Ca2SnGe2 (P4/mbm): theory against experiment

Lattice constant a: calculated: r2SCAN 7.409 Å | experiment: 7.486 Å (diffraction structure refinement)
Lattice constant c: calculated: r2SCAN 4.47 Å | experiment: 4.456 Å (diffraction structure refinement)